First-principles data

According to LAK, B2 Ti1 W2 in P4/mbm has a volume of 11 Å³ per atom. According to PBEsol, Mo4 N4 Zr1 in I4/m has a volume of 11 Å³ per atom. At the r2SCAN+rVV10 level, Al3 Ga1 In1 N5 in R3m shows a volume of 12 Å³ per atom. At the LDA level, Ag2 Ca1 Te2 in P-3m1 shows a volume of 25 Å³ per atom. At the HSE06 level, Hf2TiZr6Ag3 in Cmmm shows a volume of 21 Å³ per atom. According to r2SCAN+D3(BJ)-ATM+SOC, Nb2AuC in R-3m has a volume of 15 Å³ per atom. According to vdW-DF2, In1 Si1 Te3 in P-31m (-2.4% [1-100] uniaxial strain) has a volume of 35 Å³ per atom. According to HISS, Ag1 Hf5 in P4/mmm has a volume of 22 Å³ per atom. According to PET-MAD-S 1.6+D3(BJ) (machine-learned potential), ordered Al2Se0.5S2.5 in Cm has a volume of 20 Å³ per atom. According to PBEsol, Si4GeSn3 in R3 has a volume of 22 Å³ per atom. According to r²SCAN, Al4 C4 Si1 in P6_3mc (+2.25% [11-20] uniaxial strain) has a volume of 11 Å³ per atom. In the lab, unstrained Al4 C4 Si1 (P63mc) shows a volume of 11.20 Å³/atom (298 K, diffraction). At the r²SCAN level, rhombohedral BiFeO3 in R3c shows a volume of 12 Å³ per atom. In the lab, it shows a volume of 12.47 Å³/atom (295 K, diffraction). At the LDA level, Hf1 N1 Y1 in P-6m2 shows a volume of 17 Å³ per atom. According to BLYP, Ge2 Ru1 in C2/m (+1% [100] uniaxial strain) has a volume of 17 Å³ per atom. At the HSE06 level, Mo1 Ni1 Pt2 in P4/mmm shows a volume of 14 Å³ per atom. At the MACE-MPA-0 (machine-learned potential) level, Sr2AuAl7 in P-4m2 shows a volume of 22 Å³ per atom.